Computed values

orthorhombic Ru-Ag compound RuAg3 [Cmmm] | DFT-PBEsol | mean atomic volume 15.9 Å³/atom
orthorhombic MgTiGeO5 [Amm2], +1.2% biaxial strain parallel to (010) | DFT-PBEsol | calculated smallest direct gap 2.883 eV
tetragonal potassium sodium lithium selenide KNaLi2Se2 [P4mm], -1% biaxial strain parallel to (001) | DFT-PBE (remark: without LO-TO splitting) | highest Γ-point phonon frequency 376 cm⁻¹
monoclinic titanium hafnium niobium oxide TiHf2NbO8 [P2], -0.75% uniaxial strain parallel to [010] | DFT-r2SCAN (remark: doubtful: the average over energy may be far from the value at the Fermi level itself, and can even change the other way) | DOS near E_F (about ±0.4 eV) 0.235 states/eV per atom | spin polarization P close to the Fermi level 81.06 %
HfTiS2Se2, two-dimensional crystal | optB86b-vdW (remark: doubtful: the gap is so narrow that the bands may be crossed or inverted) | calculated smallest direct gap 0.139 eV
trigonal tin molybdenum selenide SnMoSe4 [P-3m1] | rev-vdW-DF2 | unit-cell edge length a 3.632 Å | c-axis length 12.13 Å | density 6.355 g cm⁻³ | average nearest-neighbor distance ⟨d_NN⟩ 2.644 Å
wurtzite silicon carbide, -1.5% uniaxial strain parallel to [11-20] | WC | harmonic mean of the directional hole effective masses 0.684 m₀; vs experiment: unstrained SiC (6H, P63mc): hole mass = 1 m_e
CaTiO3 [P4mm] | MACE-MPA-0+D3(BJ) (machine-learned potential) (remark: doubtful: it relaxed to a cell whose proportions differ from the given one's by over 8%) | lowest optical phonon frequency at Γ (imaginary shown as negative) 124.9 cm⁻¹
orthorhombic Cs2Tl2Br3Cl3 [Fmm2], -1.6% uniaxial strain parallel to [010] | DFT-PBEsol | E(ε) − E(0) 1.138 meV atom⁻¹ | uniaxial stress (tension positive) -0.602 GPa
LaLuS3 [P21/m] | DFT-PBE (remark: without LO-TO splitting) | highest Γ-point phonon frequency 328 cm⁻¹
CsCl-type MgAg, 4 GPa | PBE+D3 | calculated E_gap 0.00 eV; vs experiment: MgAg (Pm-3m) at ambient pressure: band gap = 0 eV (metallic, no gap)
cubic barium stannate, +1% uniaxial strain parallel to [001] | DFT-r2SCAN | electron band mass 0.19 m₀; vs experiment: BaSnO3 (cubic perovskite, Pm-3m): electron mass = 0.19 m_e (film, 1.6e+19 carriers per cm³, n-type, at or below this carrier density)
hexagonal titanium molybdenum selenide TiMoSe4 [P-6m2], -0.75% uniaxial strain parallel to [0001] | PBE+D3(BJ) | average lateral strain 0.059 %
tetragonal Tb-Sm-Mn-Bi compound Tb4SmMn2Bi [I4/mcm] | DFT-PBE | formation enthalpy -0.14 eV/atom
rhombohedral manganese nickel titanium oxide MnNiTi2O6 [R3] | DFT-PBE | calculated E_gap 0.38 eV
tetragonal NaBiF2Br2 [P4mm], -1% biaxial strain parallel to (001) | DFT-HSE06 | calculated smallest direct gap 2.287 eV
trigonal scandium indium nitride ScIn2N3 [P3m1] | DFT-r2SCAN | calculated E_gap 1.02 eV
trigonal Ca-Mg-Bi compound CaMg2Bi2 [P-3m1] | DFT-r2SCAN | lowest optical phonon frequency at Γ (imaginary shown as negative) 58.58 cm⁻¹
orthorhombic tin zinc sulfide SnZn3S4 [Cmmm] | SevenNet-l3i5 (machine-learned potential) | lowest optical phonon frequency at Γ (imaginary shown as negative) -95.95 cm⁻¹
hexagonal LiGd3GeS7 [P63] | PBE+U | unit-cell edge length a 9.938 Å | c-axis length 5.893 Å; vs experiment: a = 9.9, c = 5.753 Å (hexagonal)
MgCdZn4O6 [P2/m], -0.8% biaxial strain in the (001) plane | DFT-PBEsol (remark: doubtful) | harmonic mean of the directional hole effective masses 0.705 m₀
tetragonal strontium niobium lead oxide Sr2NbPbO6 [P4/mmm] | MACE-MPA-0 (machine-learned potential) | lowest optical phonon frequency at Γ (imaginary shown as negative) -213.4 cm⁻¹
Ge3Si3N8 [Pm], -1% uniaxial strain along [001] | MACE-MPA-0 (machine-learned potential) | mean atomic volume 11.5 Å³/atom
trigonal magnesium cadmium zinc oxide MgCd2ZnO4 [P3m1] | DFT (LDA) | mean atomic volume 13.4 Å³/atom
cubic niobium nitride, fixed ZrN cell | vdW-DF-cx | B_0 196 GPa; vs experiment: unstrained NbN (Fm-3m): bulk modulus = 348 GPa
cubic lead zirconate | CHGNet 0.3.0 (machine-learned potential) | mean atomic volume 14.9 Å³/atom; vs experiment: PbZrO3 (Pbam): volume = 14.27 Å³/atom (100 K, diffraction)
hexagonal Mg2LaTe3F [P-6m2], +0.8% biaxial strain parallel to (0001) | DFT-PBEsol | calculated smallest direct gap 1.361 eV
rock salt hafnium nitride | DFT (LDA) | B_0 310 GPa; vs experiment: bulk modulus = 306 GPa (rock salt)
Co2NiSi6 [I4/mmm] | AM05 | calculated E_gap 0.00 eV
orthorhombic bismuth tantalate (BiTaO4) [Cmmm] | MACE-MPA-0+D3(BJ) (machine-learned potential) | mean atomic volume 14.3 Å³/atom; vs experiment: BiTaO4 (Pnna): volume = 13.72 Å³/atom (diffraction)
Co2ZnAs [Fm-3m] | MACE-MPA-0 (machine-learned potential) (remark: without LO-TO splitting) | highest Γ-point phonon frequency 208 cm⁻¹
MnB2 [P6/mmm], -1.5% biaxial strain in the (0001) plane | DFT-PBEsol | unit-cell edge length a 2.942 Å | c-axis length 2.921 Å | density 5.803 g cm⁻³ | average nearest-neighbor distance ⟨d_NN⟩ 1.879 Å | minimum first-shell distance around Mn 2.240 Å | longest Mn bond length in the first coordination shell 2.240 Å; vs experiment: unstrained MnB2 (P6/mmm): a = 3.007, c = 3.037 Å (diffraction), density = 5.344 g/cm³ (X-ray)